Computed values

Crystal & Symmetry & Method & Remark & Result & expt. \\
\hline
InP$_6$N$_{11}$ & C2/m & r²SCAN+rVV10 & - & calculated minimum direct energy gap 2.31 eV & - \\
SrLa2O4 & Fd-3m & HSE & - & calculated minimum direct energy gap 5.14 eV & - \\
ThP$_2$O$_7$ (thorium pyrophosphate) & P2$_1$2$_1$2$_1$ & r²SCAN & - & calculated minimum direct energy gap 5.97 eV & - \\
ordered KHf$_{0.5}$Zr$_{1.5}$N$_3$ & Amm2 & HSE & - & calculated minimum direct energy gap 2.24 eV; calculated SOC-corrected band gap 2.19 eV & - \\
KInS$_4$H$_4$ & I$\bar{4}$ & HSE & - & calculated minimum direct energy gap 4.07 eV; calculated SOC-corrected band gap 4.07 eV & - \\
Ga$_3$PSe$_3$ & Cmc2$_1$ & r²SCAN+rVV10 & - & calculated minimum direct energy gap 1.44 eV & - \\
Ti$_2$CuO$_5$ & Cmcm & r²SCAN+U & - & calculated minimum direct energy gap 0.57 eV & - \\
HgAg$_2$GeTeSe$_3$ & Cm & HSE & - & calculated minimum direct energy gap 0.39 eV; calculated SOC-corrected band gap 0.33 eV & - \\
Li$_{12}$Mo$_5$O$_{24}$As & P1 & HSE & - & calculated minimum direct energy gap 1.80 eV & - \\
CuLi$_3$O$_3$ & P4$_2$/mnm & HSE & - & calculated minimum direct energy gap 3.09 eV & - \\
alpha-terbium(III) sulfide & - & HSE & 4f levels left out & calculated minimum direct energy gap 1.50 eV; calculated SOC-corrected band gap 1.44 eV & - \\
geikielite (MgTiO3) & R-3 & r²SCANh & - & calculated minimum direct energy gap 5.04 eV; volumetric mass density 3.93 g/cm^3; decomposition energy (negative if stable) -19 meV atom⁻¹ & band gap 3.7 eV (geikielite), density 3.91 g/cm³ (single crystal, synthetic crystals, specific gravity) \\
SiC & P-6m2 & HSE & - & calculated minimum direct energy gap 3.83 eV & SiC (cubic, F-43m): smallest direct gap 6.0 eV (300 K) \\
Zn$_6$MgO$_7$ & R3 & HSE & - & calculated minimum direct energy gap 2.74 eV; volumetric mass density 5.26 g/cm^3; decomposition energy (negative if stable) 24 meV atom⁻¹ & - \\
ordered Mg$_{0.5}$Zn$_{0.5}$Te & Pna2$_1$ & HSE & - & calculated minimum direct energy gap 2.77 eV; calculated SOC-corrected band gap 2.48 eV & - \\
ordered Sc$_{0.8}$In$_{0.2}$N & I4/m & r²SCAN & - & calculated minimum direct energy gap 1.84 eV & - \\
NdPrF$_6$ & Pmc2$_1$ & HSE & 4f levels left out & calculated minimum direct energy gap 9.99 eV & - \\
Cd$_2$Ca$_6$As$_2$S$_5$ & R$\bar{3}$m & HSE & - & calculated minimum direct energy gap 1.46 eV & - \\
Mg3WN4 & I-43m & HSE & - & calculated minimum direct energy gap 2.46 eV; calculated SOC-corrected band gap 2.41 eV; volumetric mass density 6.45 g/cm^3; decomposition energy (negative if stable) 82 meV atom⁻¹ & - \\
Ba2BiScO6 & Fm-3m & HSE & - & calculated minimum direct energy gap 3.49 eV; calculated SOC-corrected band gap 3.50 eV & - \\
phenacite (beryllium silicate) & - & HSE & - & calculated minimum direct energy gap 7.94 eV & band gap 8.5 eV (single crystal, 300 K, estimate from VUV reflection and luminescence excitation spectra) \\
anti-bixbyite zinc nitride & - & HSE & - & calculated minimum direct energy gap 0.88 eV; volumetric mass density 6.44 g/cm^3; decomposition energy (negative if stable) 67 meV atom⁻¹ & density 6.22 g/cm³ (cubic D5_3 type); Zn3N2 (Ia-3): optical gap 1.52 eV (film, direct transition assumed, optical absorption) \\
CdInBr3 & Pnma & HSE & - & calculated minimum direct energy gap 2.91 eV; calculated SOC-corrected band gap 2.63 eV & - \\
TaRhO$_4$ & Cmmm & HSE & - & calculated minimum direct energy gap 1.21 eV; calculated SOC-corrected band gap 1.27 eV & - \\
BaCs$_2$SiO$_4$ & P2$_1$/c & HSE & - & calculated minimum direct energy gap 5.10 eV & - \\
Ni$_2$Y$_2$O$_7$ & Imma & HSE & - & calculated minimum direct energy gap 1.63 eV & - \\
Mg$_2$NCl (magnesium nitride chloride) & R$\bar{3}$m & HSE & - & calculated minimum direct energy gap 3.65 eV & - \\
ZnSe$_2$O$_5$ (zinc diselenite) & Pbcn & HSE & - & calculated minimum direct energy gap 4.41 eV; calculated SOC-corrected band gap 4.40 eV & - \\
In$_2$Te$_5$ (diindium pentatelluride) & Cc & HSE06+D3 & - & calculated minimum direct energy gap 1.55 eV; calculated SOC-corrected band gap 1.29 eV; volumetric mass density 6.30 g/cm^3; decomposition energy (negative if stable) 0 meV atom⁻¹ & - \\
Ca4Cd5O8(OH)F & P-3m1 & HSE06+D3 & - & calculated minimum direct energy gap 2.58 eV; volumetric mass density 5.89 g/cm^3 & - \\
Ca3N2 & Ia-3 & HSE & - & calculated minimum direct energy gap 2.10 eV & band gap 1.55 eV (α, anti-bixbyite) \\
In2AlI5 & C2/m & HSE & - & calculated minimum direct energy gap 3.15 eV; calculated SOC-corrected band gap 3.01 eV & - \\